## Hf1 O8 Pb1 Si2 (Imm2)
SevenNet-0+D3(BJ) (machine-learned potential) results
volume per atom: 10.5 Å3/atom

## Bi1 K1 O2 (R-3m)
PBEsol results
volume per atom: 17.2 Å3/atom
measured: Bi1 K1 O2 (C2/c): volume 18.92 Å³/atom (diffraction)

## Sb1 Se4 Ta1 (P-6m2), -2% biaxial strain parallel to (0001)
PBE+D3(BJ) results
volume per atom: 22.6 Å3/atom

## Cu1 Mn3 Zn4 (Cmmm)
PET-OMat-S (machine-learned potential) results
volume per atom: 13.5 Å3/atom

## Nd2CuO4-type La2PdO4
PBE results
volume per atom: 15.1 Å3/atom
measured: volume 14.82 Å³/atom (diffraction)

## Nb1 Se4 W1 (P-6m2), +2.4% biaxial strain parallel to (0001)
PBE+D3(BJ) results
volume per atom: 21.2 Å3/atom

## Cr5 Fe7 Y1 (Imm2), +1% biaxial strain parallel to (001)
PET-OMat-S (machine-learned potential) results
volume per atom: 12.6 Å3/atom

## GeBi3SbTe7 (P3m1), at 1 GPa
rev-vdW-DF2 results
volume per atom: 32.0 Å3/atom